Q: What does r2SCAN+rVV10 give for a vanadium-on-Si substitution in β-yttrium disilicate (C2/m) (1 in 6) (remark: doubtful)?
A: The calculated widest DOS gap near the Fermi level EF is 2.914 eV.

Q: What does AM05 give for PtAuAl4 (P4/mmm)?
A: The density of states within about 0.4 eV of the Fermi energy is 0.359 states/eV per atom.

Task: estimate the LDA result for a P(B) center in ditungsten boride (W2B) (I4/mcm) (1 in 8) (remark: doubtful: it includes the strain energy of another functional's geometry).
Answer: ΔE_sub 0.65 eV

Q: What does r²SCAN give for the (11-20) surface of ZrAuIn (P63/mmc) (9.6 Å film)?
A: The average nearest-neighbor distance is 2.811 Å, the distance between the top and bottom atomic planes of the slab is 7.896 Å and the closest atom–atom distance is 2.721 Å.

Q: What does SevenNet-l3i5 (machine-learned potential) give for TaW5Mo6 (Immm)?
A: The formation energy per atom is -0.10 eV atom⁻¹.

Task: estimate the HSEsol result for P1 Ru2 Si1 Sr1(100) (I4mm) (8.2 Å film).
Answer: E_vac − EF 3.86 eV

Task: estimate the r²SCAN result for a film, in (100) orientation, of Hf2 Mg3 N6 Ti1 (about 13 Å thick (on the ordered crystal's own axes), with Zn for the outermost Mg).
Answer: ionisation energy 4.28 eV

Q: What does r2SCAN+D3(BJ) give for Ge1 S1 Se9 Sn4 (Cm)?
A: The cell volume per atom is 25.3 A^3/atom.

Task: estimate the LDA result for Cu substituting for Os in PuOsB4 (Cmmm) (1 in 4) (remark: not the ground state).
Answer: density of states within about 0.4 eV of the Fermi energy 0.905 states/eV per atom, spin polarization P close to the Fermi level 77.04 %, total spin moment per cell 17.68 μ_B and largest single-site spin moment (m_max) 4.130 μ_B

Task: estimate the r²SCAN result for a neutral Al vacancy (site 2 of 3) in In4GaAl3N8 (Cm) (32-atom cell, from the pure elements) (remark: doubtful: the cell, or its vacuum, may be too small for this result).
Answer: energy of formation 9.05 eV

Q: What does PET-OMat-S (machine-learned potential) give for CuIrPt2Ni4Al8 (C2/m)?
A: The cell volume per atom is 13.2 A^3/atom.

Task: estimate the r²SCAN result for a Sn(Ge)⁰ center in Ge1 In2 Sn1 Te4 (P2/m) (32-atom cell).
Answer: mean outward NN displacement Δr around the defect 0.086 Å and maximum host-atom displacement Δr_max 0.087 Å

Q: What does PBEsol give for Co1 Ni2 Pt2 (R3m)?
A: The cell volume per atom is 12.6 A^3/atom.

Q: What does PET-OMat-S (machine-learned potential) give for Al2 C1 Y6(111) (Fm-3m) (16.6 Å film)?
A: The surface energy per unit area is 0.85 J/m².

Measurements on Ag2 Ba1 Ge1 S4 (I-42m) find a volume of 23.36 Å³/atom (diffraction).
Task: estimate the HSE06 result for Ag2 Ba1 Ge1 S4 (I222).
Answer: cell volume per atom 24.0 A^3/atom

Task: estimate the PBEsol result for Co2 Ni3 Pt1 (Amm2).
Answer: unit-cell edge length a 4.071 Å, b lattice parameter 2.570 Å, c lattice constant 13.02 Å, ρ 11.92 g/cc, average nearest-neighbor distance 2.450 Å and closest atom–atom distance 2.416 Å